At the PET-OMat-S (machine-learned potential) level, Al6Co3PtRh2 (Amm2, #38) shows an atomic volume of 12.8 Å3/atom.

At the r²SCAN level, CeGa3Ir (Fmm2, #42) shows an atomic volume of 19.0 Å3/atom.

According to SevenNet-l3i5 (machine-learned potential), La3O6Sc (R-3, #148) has an atomic volume of 16.7 Å3/atom.

At the GGA-PBEsol level, Sn3SiO8 (P-4m2) shows an atomic volume of 25.4 Å3/atom.

According to GGA-PBEsol, Mn3P (Cmcm, #63) (remark: not the ground state) has an atomic volume of 10.9 Å3/atom. Experiment gives Mn3P (I-4) a volume of 12.13 Å³/atom (diffraction).

According to DFT-LDA, Cr2AsPS8 (Cm) has an atomic volume of 19.0 Å3/atom.

According to SevenNet-0 (machine-learned potential), AsGa5NSb3 (Cm, #8) has an atomic volume of 24.6 Å3/atom.

At the PET-OMat-S (machine-learned potential) level, Ni4Pt5 (C2/m, #12) shows an atomic volume of 13.6 Å3/atom.

At the SevenNet-l3i5 (machine-learned potential) level, Co3Cu2Mo2Rh (C222, #21) shows an atomic volume of 12.5 Å3/atom.

According to GGA-PBEsol, Y2LuScO6 (P-6m2) has an atomic volume of 13.8 Å3/atom.

At the r²SCAN level, ZrTiPd (P4/mmm) shows an atomic volume of 18.0 Å3/atom.

According to GGA-PBEsol, Ba3Rh3Cu2IrSn6 (F222) (remark: doubtful: it relaxed to a cell whose proportions differ from the given one's by over 8%) has an atomic volume of 23.5 Å3/atom.

At the r²SCAN level, BaSrPbGe (C2) shows an atomic volume of 35.3 Å3/atom.

According to GGA-PBEsol, CoGe4Hf2Nb2Ni (Cm, #8) has an atomic volume of 15.4 Å3/atom.

At the PET-OMat-S (machine-learned potential) level, NiB4 (R-3m) shows an atomic volume of 7.3 Å3/atom.

At the r²SCAN level, Ag2Cu7 (I4/mmm, #139) shows an atomic volume of 12.8 Å3/atom.

At the GGA-PBEsol level, Ta2VW3 (P4/mmm, #123) shows an atomic volume of 15.8 Å3/atom.

At the MACE-MPA-0 (machine-learned potential) level, alpha-tungsten monoboride (I41/amd, #141) shows an atomic volume of 10.5 Å3/atom. In experiments on it, the volume is 10.27 Å³/atom (diffraction).

At the vdW-DF3-opt2 level, gamma''-iron mononitride shows an atomic volume of 9.3 Å3/atom. When it is measured, the volume is 9.99 Å³/atom (diffraction).

At the MACE-MPA-0 (machine-learned potential) level, Ca2Zn2SO3 (Pmm2) shows an atomic volume of 14.3 Å3/atom.

At the GGA-PBEsol level, ordered Ge0.8Si0.2 (C2/m, #12) shows an atomic volume of 22.2 Å3/atom.

At the GGA-PBEsol level, ordered In0.5Al0.5P0.25As0.75 (P3m1, #156) shows an atomic volume of 24.7 Å3/atom.

At the vdW-DF-C09 level, ordered MoOI3.5Cl0.5 (P1, #1) shows an atomic volume of 28.3 Å3/atom.

According to GGA-PBEsol, InRhZr (Amm2, #38) has an atomic volume of 18.2 Å3/atom.